A two-dimensional crystal of Ge2SiH (Br substituted for the outermost H atoms) was studied in DFT (PBEsol), where its mean nearest-neighbour distance equals 2.338 angstrom, its thickness d from the bottommost to the topmost atom equals 11.85 angstrom and its first-neighbor distance from a substitutional site to the film's host atoms equals 2.221 angstrom.
Within MACE-MPA-0 (machine-learned potential), CoAu [P4/mmm, #123] is found to have a mixing enthalpy (reference states: Au and Co, both in space group Fm-3m) of 270.5 meV atom⁻¹.
A two-dimensional crystal of Ga8Se5S3 was studied in DFT (PBE) (remark: doubtful), where its orientationally averaged effective hole mass (harmonic average) equals 2.984 m₀.
GeSi5C6 [P3m1, #156] was studied in DFT (PBEsol), where its theoretical widest DOS gap near the Fermi level E_F equals 1.589 eV and its theoretical energy separation between the highest filled and lowest empty states equals 1.589 eV.
Within r²SCAN+D3(BJ)-ATM, Ru2B3(10-10) [P63/mmc, #194] (t_film = 10.0 Å) is found to have a D(E) averaged from about 0.2 eV below to about 0.2 eV above E_F of 0.316 states/eV per atom.
Substitutional Si (Si_C) in a sheet of carbon (C) (site fraction 1/32) was studied in hybrid DFT (HSE06), where its theoretical energy separation between the highest filled and lowest empty states equals 0.171 eV.
Within PET-OMat-S+D3(BJ) (machine-learned potential), Nb replacing Zr (Nb_Zr) (site 2 of 2) in ZrSnSSe3 [Cm, #8] (site fraction 1/6) is found to have a substitutional energy of 1.8 eV.
Within DFT (PBE), VCoSi [Pnma, #62] is found to have a unit cell dimension a of 5.958 angstrom, a lattice parameter b of 3.551 angstrom, a c-axis lattice parameter of 6.826 angstrom, a density of 6.344 g/cc, a mean nearest-neighbour distance of 2.334 angstrom and a shortest interatomic distance of 2.244 angstrom. In experiments on it, a = 5.941 Å (powder, Guinier X-ray diffraction, on the paper's own axes).
V2STe2 [P-6m2, #187] was studied in DFT (PBEsol), where its unit cell dimension a equals 3.756 angstrom, its c-axis lattice parameter equals 8.705 angstrom, its density equals 6.076 g/cc, its mean nearest-neighbour distance equals 2.488 angstrom and its shortest interatomic distance equals 2.168 angstrom.
anatase titanium dioxide [I41/amd, #141] was studied in DFT (PBEsol), where its volume equals 11 A^3/atom. When it is measured, the volume is 11.36 Å³/atom (diffraction).
Within DFT (PBEsol), Tl2FeGeTe4(100) [I-42m, #121] (t_film = 8.2 Å) is found to have a net magnetic moment μ of 0.5 μ_B/atom.
Within DFT (PBE), Pb replacing Sn (Pb_Sn) (site 1 of 2) in Ni2CuSn [Amm2, #38] (site fraction 1/8) is found to have a D(E) averaged from about 0.4 eV below to about 0.4 eV above E_F of 0.619 states/eV per atom.